CrTiCN [R3m, #160]
functional: PET-OMat-S (machine-learned potential)
remark: not the ground state
bulk modulus B: 215 GPa

Ni2SnSi [Pmm2, #25], with the lattice vectors of Ni2GeSi
functional: PW91
average DOS within approximately ±0.2 eV of the Fermi level: 0.285 states/eV per atom
average v_F: 6.407 10⁵ m/s

Zr3PtS8 [R-3m, #166], (11-20)-plane biaxial strain: -3%, cell clamped out of plane
functional: GFN1-xTB (tight binding)
directionally averaged hole effective mass (harmonic mean): 0.984 m0

MgBi2TiO6 [R-3, #148], under biaxial strain of +1% in the (0001) plane
functional: hybrid DFT (HSE06)
calculated energy band gap: 3.71 eV

MnFe2Co [Imm2, #44]
functional: DFT (r2SCAN)
total magnetic moment per atom: 2.57 μ_B/atom

PbSi3Ge4 [P3m1]
functional: DFT (PBEsol)
D_calc: 5.119 g cm⁻³
mean nearest-neighbour (NN) spacing: 2.443 Å
a-axis lattice constant: 4.039 Å
lattice parameter c: 13.36 Å
average distance from the Pb site to its 4 nearest neighbors: 2.594 Å

Tl3AsSe3 [R3m, #160]
functional: DFT (r2SCAN)
electron band mass: 0.35 m0

GaAlNSb [P3m1, #156]
functional: DFT (r2SCAN)
average DOS within approximately ±0.2 eV of the Fermi level: 0.271 states/eV per atom

InCrO3 [Pna2_1, #33], ferromagnetic configuration
functional: TPSS
largest local magnetic moment (spin contribution): 2.774 μB
measured: InCrO3 (Pnma): ordered moment 2.5 μB (for Cr, 1.5 K, neutron powder diffraction)

AlNb2Mo3Co7 [R3m, #160]
functional: DFT (PBEsol)
average DOS within approximately ±0.4 eV of the Fermi level: 1.192 states/eV per atom
spin polarization ratio near the Fermi energy: -1.35 %

La2Mn3Ir3Ge4 [P2/m]
functional: MACE-MPA-0 (machine-learned potential)
remark: without LO-TO splitting
ω_max(Γ): 253 cm⁻¹

Cs2PdC2 [P-3m1]
functional: PBE+rVV10L
lowest zone-centre optic mode frequency (negative when imaginary): 26.58 cm⁻¹